{"compound": "hexagonal FeGe", "system": "+2.4% uniaxial deformation along [11-20], cell otherwise fixed", "method": "rMS-RPBEl", "density of states N(E) averaged over approximately EF ± 0.2 eV [states/eV per atom]": 0.681, "electron spin polarization in an energy window around EF [%]": -36.29, "highest spin moment of any atom [μB]": 1.622, "experiment": "unstrained FeGe (P6/mmm): ordered moment = 1.6 μB (single crystal, for Fe, 4.2 K, single-crystal neutron diffraction)"}
{"compound": "Mg3Y3PtCuAl", "space_group": "No. 174", "method": "HSE06 hybrid DFT", "remark": "doubtful", "density of states N(E) averaged over approximately EF ± 0.2 eV [states/eV per atom]": 0.565}
{"compound": "Al", "space_group": "Fm-3m", "method": "DFT (PBEsol)", "density of states N(E) averaged over approximately EF ± 0.2 eV [states/eV per atom]": 0.392, "mean carrier speed at the Fermi energy [10⁵ m/s]": 14.95, "Voigt–Reuss–Hill shear modulus [GPa]": 34.36, "Young's modulus (Voigt–Reuss–Hill average) [GPa]": 90.58, "elastic constant C11 [GPa]": 121.6, "elastic constant C12 [GPa]": 63.74, "experiment": "shear modulus = 26 GPa (fcc), Young's modulus = 70.6 GPa (99.5% purity), C11 = 112 GPa (single crystal, 293 K), C12 = 60.41 GPa (single crystal, 300 K)"}
{"compound": "Hf2Sc4CuAu", "space_group": "No. 47", "system": "shear strain of +3% between the [010] and [001] directions", "method": "DFT (PBEsol)", "density of states N(E) averaged over approximately EF ± 0.2 eV [states/eV per atom]": 1.030, "ΔE vs. the undeformed cell [meV per atom]": 3.559, "τ_shear [GPa]": 1.864}
{"compound": "HgSe2", "space_group": "No. 225", "system": "cell parameters taken from ZnSe2", "method": "HSE06 hybrid DFT", "density of states N(E) averaged over approximately EF ± 0.2 eV [states/eV per atom]": 0.535, "mean carrier speed at the Fermi energy [10⁵ m/s]": 9.079}
{"compound": "BaPtCdGa2", "space_group": "No. 119", "system": "under uniaxial strain of -0.75% in the [110] direction", "method": "r2SCAN-L", "density of states N(E) averaged over approximately EF ± 0.2 eV [states/eV per atom]": 0.642}
{"compound": "SrFe2Se4", "space_group": "I4/m", "system": "+0.8% biaxial strain in the (001) plane", "method": "r2SCAN meta-GGA", "density of states N(E) averaged over approximately EF ± 0.2 eV [states/eV per atom]": 0.476, "electron spin polarization in an energy window around EF [%]": 87.09, "highest spin moment of any atom [μB]": 2.841}
{"compound": "Co3Pd2Ge3", "space_group": "No. 156", "system": "cell parameters taken from Co3Pd2Ni3", "method": "HSE06 hybrid DFT", "density of states N(E) averaged over approximately EF ± 0.2 eV [states/eV per atom]": 0.273, "electron spin polarization in an energy window around EF [%]": -11.64, "highest spin moment of any atom [μB]": 1.831}